Computed values

Crystal; Space group; Case; measured; Functional; Remark; Result
NiMnF6; R-3; -; saturation moment per atom = 0.569 μB (LiSbF6 type, 4.2 K, magnetization vs 1/H); r²SCAN+U; -; net magnetic moment μ 0.62 μB per atom
copper tin arsenide CuSn2As3; Cc, monoclinic; -; -; r2SCAN meta-GGA; -; B0 63 GPa
lithium silver fluoride LiAg4F7; P1, triclinic; -; -; r2SCAN meta-GGA; -; "ρ_calc 5.96 g/cm³; energy relative to competing phases 20 meV per atom; E_coh per atom 3.15 eV/atom"
Ga2SiS; I-42d, tetragonal; -; -; AFQMC on cohesion (with the RPA's size correction); -; "auxiliary-field QMC cohesive energy E_coh 3.75 eV/atom; fraction of the cohesive energy due to electron correlation 42 %"
K2NHS2O6 (dipotassium imidodisulfate); C2/c, monoclinic; -; volume = 13.85 Å³/atom (diffraction); r2SCAN meta-GGA; -; V/N 13.9 Å3/atom
CsCl-type TaMo; -; u: 3.0, double counting: fixed, bands: r2scan, kelvin: 600; -; r²SCAN+DMFT at 600 K with U = 3 eV and a fixed double counting, paramagnetic; -; "PM-state E_gap (DMFT) 0.0 eV; DMFT mass enhancement 1.05; DMFT electronic specific heat coefficient per formula unit 2.6 mJ/(mol K²); largest PM-state long-lived site magnetic moment along one axis calculated with DMFT 0.11 μB; largest DMFT instantaneous on-site magnetic moment (z component) 1.707 μB"
zirconium silicide Zr3Si2; P4/mbm, tetragonal; -; -; r2SCAN meta-GGA; -; V/N 18.7 Å3/atom
PdSeS; P2_12_12_1, orthorhombic; scheme: MBD-FI, parts: layers; -; HSE06+TS; -; HSE06 exfoliation energy E_exf with TS dispersion correction 17.1 meV/Å^2
Mg-Cu compound Mg4Cu; I4/m, tetragonal; -; -; r2SCAN meta-GGA; -; ΔEf -0.01 eV/atom
BiScO3 (bismuth scandate); R3c, rhombohedral; -; -; HSE06 hybrid DFT; -; calculated band gap Eg 4.46 eV
manganese cobalt germanide MnCo4Ge6; I-42m, tetragonal; -; -; r2SCAN meta-GGA; -; V/N 14.4 Å3/atom
Ti-Ni compound TiNi2; I4/mmm, tetragonal; -; -; r2SCAN meta-GGA; -; ΔEf -0.38 eV/atom
Li5AsSe4Cl2; Amm2, orthorhombic; -; -; r²SCAN+rVV10; -; net magnetic moment μ 0.00 μB per atom
kagome iron monostannide (20-21) surface; P6/mmm, hexagonal; -; -; r2SCAN meta-GGA; -; surface energy 1.11 J/m2
Zn2GeS4; I-42m, tetragonal; -; -; HSE06 hybrid DFT; -; calculated band gap Eg 3.60 eV
scandium titanium silicide Sc2Ti3Si4; Pnma, orthorhombic; (021) surface plane; -; r2SCAN meta-GGA; -; surface energy 1.87 J/m2
praseodymium cobalt ruthenium silicide Pr2Co3RuSi4; P-4m2, tetragonal; -; -; r2SCAN meta-GGA; "4f moments left out; the magnetic order is undecided"; "site magnetic moment (max.) 0.84 μB; saturation magnetisation μ_0M_s 0.00 T; unsigned degree of spin polarisation at EF 0.00 %; energetic preference for ferromagnetism over the lowest-lying alternative ordering -4 meV per magnetic atom"
Y2O2(O2); C2/m, monoclinic; -; -; r2SCAN meta-GGA; -; "ρ_calc 5.20 g/cm³; energy relative to competing phases 1 meV per atom; E_coh per atom 6.50 eV/atom"
samarium manganese oxide SmMn7O12; Im-3, cubic; -; -; r2SCAN meta-GGA; -; V/N 10.2 Å3/atom
SrZrSe3; Pnma; compare: mixture; -; LDA against the same mixture relaxed again; -; LDA energy relative to the mixture of competing phases -1 meV per atom
Cd2Ge2As3P; C2; -; -; r²SCAN+rVV10; -; "modulus of elasticity in shear 33 GPa; elastic modulus 84 GPa"
MAX-phase Mn2GaC; -; -; -; r2SCAN meta-GGA; -; B0 165 GPa
orthorhombic Ca3Mn2O7; Cmc2_1, orthorhombic; -; -; r2SCAN meta-GGA; -; "site magnetic moment (max.) 2.40 μB; saturation magnetisation μ_0M_s 0.00 T; energetic preference for ferromagnetism over the lowest-lying alternative ordering -42 meV per magnetic atom"
Sc6Rh7Al16; Fm-3m; -; -; GGA-PBEsol; -; "Allen–Dynes logarithmic average frequency 14.6 meV; clean-limit London penetration depth 137 nm; clean-limit coherence length 43 nm; superconducting gap variation over the Fermi surface 23 %; λ × mean-squared phonon energy 246 meV²"